Calculated properties

ScGaAl2O6 in R3, no. 146, neutral aluminum-on-gallium antisite defect, supercell of 40 atoms
functional: GGA-PBEsol
mean outward NN displacement Δr around the defect: -0.052 Å
maximum host-atom displacement: 0.065 Å

TiPtSi in Pnma, no. 62, (010) face, 7.6 Å thin film
functional: GGA-PBE
vacuum work function: 4.65 eV

TiGeSi in F222, no. 22
functional: GGA-PBE
DOS near EF (about ±0.2 eV): 0.365 states/eV per atom

Ba2YTaO6 in Fm-3m, no. 225, (110) face, 6.0 Å thin film
functional: GGA-PBEsol
surface energy: 1.31 J/m²

Ag2S in Cmcm
functional: PET-OMat-S+D3(BJ) (machine-learned potential)
enthalpy of formation: -0.08 eV/atom
expt.: Ag2S (α, orthorhombic, P21/c): formation enthalpy = -32.6 kJ/mol, or -0.113 eV/atom (298 K)

CdZnTe2 in P-4m2, neutral Zn vacancy, 32-atom cell, from the pure elements
functional: MACE-MPA-0 (machine-learned potential)
E_f: 1.31 eV

cubic spinel CdIn2O4
functional: MACE-MPA-0+D3(BJ) (machine-learned potential)
V/N: 14.2 Å³ per atom
expt.: volume = 13.75 Å³/atom (diffraction)

TiNbCN in R3m, no. 160, (11-20) face, 4.6 Å thin film
functional: r²SCAN
vacuum work function: 3.72 eV